DFT results

gamma-titanium monoaluminide | HSE06 | V/N: 16.0 A^3/atom
Pt5InGe (P4/mmm, tetragonal), -0.75% (001) biaxial strain | HSE06 | average DOS within approximately ±0.2 eV of the Fermi level: 0.314 states/eV per atom | strain energy: 1.661 meV atom⁻¹ | average in-plane stress (tensile positive): -2.266 GPa
ordered Sn0.75Ge0.25O2 (Pmmm, orthorhombic), +1% (010) biaxial strain | r²SCAN | distance from oxygen to the furthest atom in its first coordination sphere: 2.140 angstrom | relative change in the (010) interplanar spacing: -0.409 %
MgYAg2 (P4/mmm, tetragonal) | PBEsol | elastic constant C13: 62.64 GPa | elastic constant C33: 104.4 GPa | elastic constant C44: 33.08 GPa | ν (Hill average): 0.341 | speed of sound (longitudinal, polycrystalline): 3.928 km s⁻¹ | transverse sound velocity vt of the polycrystalline aggregate: 1.929 km s⁻¹
SiCl3 (R-3, rhombohedral), external pressure of 1.5 GPa | LDA | V/N: 23.4 A^3/atom
chalcopyrite magnesium silicon arsenide, -4.5% (100) biaxial strain | optB86b-vdW | strong optical absorption onset E_onset at 10 μm⁻¹: 2.086 eV | R(589 nm): 38.79 % | n at 589 nm: 4.239 | extinction coefficient at 589 nm: 0.504 | n at 193 nm: 1.344 | extinction coefficient at 193 nm: 2.487
hexagonal close-packed elemental manganese, at 10 GPa, starting from hcp | PBEsol+SOC | computed bandgap energy: 0.00 eV; vs measured: Mn (P4132) at ambient pressure: band gap 0 eV (a metal, no gap)
Gd2AgZn (P4/mmm, tetragonal), -2% (001) biaxial strain | HSE06 | net magnetization: 3.84 μ_B/atom
Pu2SOH2 (P-4m2, tetragonal) | HSE06 | maximum local spin moment: 4.492 Bohr magnetons
MgHf2C (R3m, rhombohedral), at the lattice parameters of MgTi2C | SevenNet-0 (machine-learned potential) | incompressibility: 121 GPa
HfSn2ZrSe8 (P3m1, trigonal) | LDA | computed minimum direct band gap: 0.877 eV
Sr6IrO (P-31m, trigonal), at the lattice parameters of Ba6IrO | PBEsol (remark: doubtful: the average over energy may be far from the value at the Fermi level itself, and can even change the other way) | average DOS within approximately ±0.2 eV of the Fermi level: 0.690 states/eV per atom